{"formula": "ScCo4Zn", "sg": "F-43m", "xc": "r2SCAN", "maximum magnetic moment on an individual atom [Bohr magnetons]": 1.76, "μ_0M_s [T]": 0.89, "absolute DOS spin polarization at EF [%]": 55, "energy advantage of parallel spin alignment over the best alternative arrangement [meV per magnetic atom]": 95.7}
{"formula": "NiCO₃ (nickel carbonate)", "sg": "R-3c", "xc": "r2SCAN", "maximum magnetic moment on an individual atom [Bohr magnetons]": 1.67, "μ_0M_s [T]": 0.00, "energy advantage of parallel spin alignment over the best alternative arrangement [meV per magnetic atom]": -9, "experimental value": "ordered moment = 1.9 μB (for Ni, at 4.5 K, by neutron diffraction, on a powder)"}